As3P (Pmm2) was studied in r²SCAN, where its computed VBM–CBM gap equals 0.0 eV. Hg3VO2F6 (#12) was studied in HSE06, where its computed VBM–CBM gap equals 2.6 eV. Within HSE06, CsKFe4S6 (Amm2) is found to have a computed VBM–CBM gap of 2.5 eV. Within HSE06, Li3FeO2F2 (#13) is found to have a computed VBM–CBM gap of 3.6 eV. Within GW (G0W0@r²SCAN), Ca4SbPO (#107) is found to have a computed VBM–CBM gap of 2.5 eV. Within HSE06, C6H7O3F (#1) is found to have a computed VBM–CBM gap of 6.8 eV. LiBO2 (I-42d) was studied in HSE06, where its computed VBM–CBM gap equals 9.2 eV. In experiments on LiBO2 (P21/c), the optical gap is 7.56 eV (vacuum-UV transmission cutoff). NaScPuCl6 (P-31c) was studied in HSE06, where its computed VBM–CBM gap equals 1.0 eV. Within HSE06, KSnPS4 (#14) is found to have a computed VBM–CBM gap of 2.6 eV. VTe2 (C2/m) was studied in HSE06, where its computed VBM–CBM gap equals 0.0 eV. NaTbGeO4 (Pnma) was studied in HSE06 (remark: 4f levels left out), where its computed VBM–CBM gap equals 5.5 eV. Within r²SCAN+rVV10, Mn3IrTe8 (#166) is found to have a computed VBM–CBM gap of 0.0 eV. CsEu2Cl5 (#140) was studied in HSE06, where its computed VBM–CBM gap equals 3.3 eV. Within HSE06, C16H9NO2S (#2) is found to have a computed VBM–CBM gap of 3.0 eV. Y8SiBi5 (#82) was studied in r²SCAN+rVV10, where its computed VBM–CBM gap equals 0.0 eV. CaLa2O4 (Fd-3m) was studied in HSE06, where its computed VBM–CBM gap equals 5.3 eV. Within r²SCAN+U+rVV10, CaMn5Cl12 (#12) is found to have a computed VBM–CBM gap of 4.0 eV. BaCa2PdO5 (Immm) was studied in r²SCAN, where its computed VBM–CBM gap equals 0.0 eV. GaCl (C2/m) was studied in HSE06, where its computed VBM–CBM gap equals 1.3 eV. Ca3Zn3Ga2 (Cmcm) was studied in r²SCAN, where its computed VBM–CBM gap equals 0.0 eV. CeScCl5 (P21/m) was studied in HSE06, where its computed VBM–CBM gap equals 0.9 eV. Within r²SCAN, Fe5RhIr2 (#139) is found to have a computed VBM–CBM gap of 0.0 eV. Within HSE06, Sr2ZnCoO2Se2 (#156) is found to have a computed VBM–CBM gap of 3.2 eV. Ba2AlSi (Amm2) was studied in r²SCAN, where its computed VBM–CBM gap equals 0.0 eV. Cd3AsI3 (#6) was studied in HSE06, where its computed VBM–CBM gap equals 1.9 eV. La2ZnRhO6 (#14) was studied in HSE06, where its computed VBM–CBM gap equals 1.5 eV. MgGa2SnN4 (#121) was studied in GW (G0W0@r²SCAN), where its computed VBM–CBM gap equals 2.6 eV. Li2AlF6 (#136) was studied in HSE06, where its computed VBM–CBM gap equals 0.3 eV. Within r²SCAN, Ca2Rh3PdSb4 (P-4m2) is found to have a computed VBM–CBM gap of 0.0 eV. Li2HoIO6 (#148) was studied in r²SCAN (remark: 4f levels left out), where its computed VBM–CBM gap equals 3.7 eV. lithium tetrabromoaluminate (#82) was studied in HSE06, where its computed VBM–CBM gap equals 5.7 eV. Within GW (G0W0@r²SCAN), ordered Mg0.5Hg0.5Te (#115) is found to have a computed VBM–CBM gap of 1.7 eV.